Q: What does LDA give for Sn2CuAuNi4 (space group R-3m)?
A: The density of states within about 0.4 eV of the Fermi level is 0.563 states/eV per atom.

Q: What does PBE give for Rh2Ir (space group P-3m1)?
A: The density of states within about 0.2 eV of the Fermi level is 1.233 states/eV per atom.

Q: What does PBE give for ordered Ta1.5Nb0.5O5 (space group Amm2)?
A: The formation energy is -2.74 eV/atom.

Q: What does PBEsol give for the (001) surface of CoSbS (space group P213) (8.6 Å film) (remark: doubtful: the gap is so narrow that the bands may be crossed or inverted)?
A: The calculated smallest direct gap is 0.259 eV.
Measurements on bulk CoSbS (Pbca) find a band gap of 0.69 eV (thermal gap from high-temperature resistivity, Arrhenius fit of resistivity).

Q: What does PET-MAD-S 1.6 (machine-learned potential) give for ordered Rb0.25K0.75Bi2 (space group P-4m2)?
A: The elastic Debye temperature is 121.4 K.

Task: estimate the PBEsol result for a neutral Al vacancy (site 5 of 5) in WMoAl10 (space group P312) (36-atom cell) (remark: doubtful: the average over energy may be far from the value at the Fermi level itself, and can even change the other way).
Answer: density of states within about 0.4 eV of the Fermi level 0.276 states/eV per atom

Task: estimate the LDA result for the (11-20) surface of NiAs-type PtBi (space group P63/mmc) (4.3 Å film).
Answer: work function 3.83 eV

Q: What does r2SCAN+D3(BJ) give for a sheet of GeSSe (space group P3m1) (2 layers) (remark: doubtful)?
A: The ionization potential is 5.71 eV.

Task: estimate the PBE result for the InBNP(11-20) surface (space group R3m) (8.5 Å slab).
Answer: electron affinity 4.61 eV

Task: estimate the PBE0 result for N replacing C in 3C-silicon carbide (space group F-43m) (1-in-16 replacement) (remark: doubtful).
Answer: net spin moment of the cell 0.250 μB and largest spin moment on one atom 0.007 μB

Task: estimate the LDA result for a (010)-oriented surface of tantalum pentoxide (Ta2O5) (space group Cmmm) (13.0 Å slab).
Answer: surface energy 0.90 J/m2

Task: estimate the PBE result for Cd replacing Ag in Ga2Li3Ag3 (space group P-6m2) (1-in-9 replacement).
Answer: density of states within about 0.4 eV of the Fermi level 0.336 states/eV per atom

Task: estimate the r²SCAN result for HfZr2TiO8 (space group I-4) (remark: doubtful: the cell and its end members may not have kept one structure).
Answer: energy of mixing from HfZr3O8 and HfTi3O8 in the I-42m structure -24.31 meV/atom

Q: What does LDA give for thallium hexachlorostannate (Tl2SnCl6) (space group Fm-3m)?
A: The volume is 24.1 Å³/atom.
As measured, Tl2SnCl6 (Fm-3m) has a volume of 27.53 Å³/atom (diffraction).

Task: estimate the modified Tersoff (force field) result for a neutral monovacancy in silicon (Si) (32-site supercell, all Δμ = 0 relative to the elemental phases).
Answer: formation energy 2.82 eV
Experimentally, Si (Fd-3m) has a vacancy formation energy of 3.6 eV (EPR).

Q: What does PBEsol give for the NbTi5N6(100) surface (space group C2/m) (4.5 Å slab) (remark: doubtful)?
A: The density of states within about 0.2 eV of the Fermi level is 0.537 states/eV per atom.

Q: What does PET-MAD-S 1.6 (machine-learned potential) give for Ta3NbC4 (space group P4/mmm) (remark: without LO-TO splitting)?
A: The highest zone-center phonon is 585 cm-1.

Q: What does BLYP+D3 give for the ordered ZnS0.5Se0.5(11-20) surface (space group P3m1) (3.8 Å slab)?
A: The electron affinity is 2.40 eV.

Q: What does LAK give for the orthorhombic zinc monoantimonide(100) surface (space group Pbca) (9.4 Å slab)?
A: The calculated smallest direct gap is 1.236 eV.

Q: What does PBEsol give for P replacing C in In2CS (space group P3m1) (1-in-9 replacement)?
A: The calculated gap between filled and empty levels is 0.000 eV.

Task: estimate the PBEsol result for the (001) surface of LiNbO3 (space group C2/c) (19.6 Å film).
Answer: mean distance to the nearest neighbour 1.901 Å, distance between the film's outermost nuclei 20.99 Å and shortest distance between two atoms 1.747 Å

Q: What does PBE give for the NbVCN(11-20) surface (space group P3m1) (4.3 Å slab)?
A: The work function is 3.56 eV.

Task: estimate the LDA result for S substituting for Se (next to 3 Ti) in HfTiSe4 (space group P-3m1) (1 in 16) (remark: doubtful: it includes the strain energy of another functional's geometry).
Answer: substitution energy -0.51 eV

Task: estimate the LDA result for a (0001)-oriented surface of titanium (Ti) (space group P6/mmm) (12.1 Å slab) (remark: doubtful: it includes the strain energy of another functional's geometry).
Answer: surface energy 2.16 J/m2
In experiments on Ti (phase not stated), the mean surface energy is 1.69 J/m² (solid-vapor, at the melting point).